Calculated properties

* PbMg4S3Se2 (Imm2): HSE06 hybrid DFT energy of formation -1.25 eV per atom
* rhombohedral MgCN2 (R-3m): mBJ calculated band gap 5.17 eV
* trigonal Mo2CrTaN4 (P-3m1): MACE-MPA-0 (machine-learned potential) (remark: without LO-TO splitting) top optical phonon 575 cm⁻¹
* monoclinic SrO4 (C2/c), +1.2% shear strain between [100] and [010]: r2SCAN meta-GGA mean distance to the nearest neighbour 1.583 Å, shortest distance from Sr to its first shell of neighbours 2.569 Å, longest distance from Sr to its first shell of neighbours 2.961 Å
* monoclinic AgAlTiS4 (C2): PET-OMAD-S (machine-learned potential) shear modulus (Hill average) 13.05 GPa, Young's modulus (Hill average) 34.45 GPa, Poisson's ratio (Hill average) 0.320, longitudinal speed of sound in a polycrystal 3.835 km/s, transverse speed of sound in a polycrystal 1.974 km/s, elastic Debye temperature 234.8 K
* AmBr2 (P21/c): r2SCAN meta-GGA (remark: doubtful) hole mass (harmonic mean over directions) 3.793 m_e
* In4Pd6SnPb (C2/m), +1% biaxial strain in the (100) plane: GGA-PBEsol volume 17.9 Å³ per atom
* n-decane (C10H22), at 2 GPa: r2SCAN+D3(BJ) volume 6.4 Å³ per atom [experiment: C10H22 (P-1) at ambient pressure: volume 7.93 Å³/atom (150 K, diffraction)]
* V6PdGa (Pm-3): GGA-PBEsol energy of formation -0.18 eV per atom
* orthorhombic La2PdGa3 (Fmmm), on the lattice of Sr2PdGa3: r2SCAN meta-GGA mean distance to the nearest neighbour 2.782 Å, mean distance from the La site to its 12 nearest neighbours 3.415 Å
* hexagonal KLaO2 (P63/mmc), on the lattice of KYO2: GGA-PBEsol (remark: doubtful) hole mass (harmonic mean over directions) 1.356 m_e
* rhombohedral Mn6Co7 (R-3m): SevenNet-l3i5 (machine-learned potential) energy of formation 0.09 eV per atom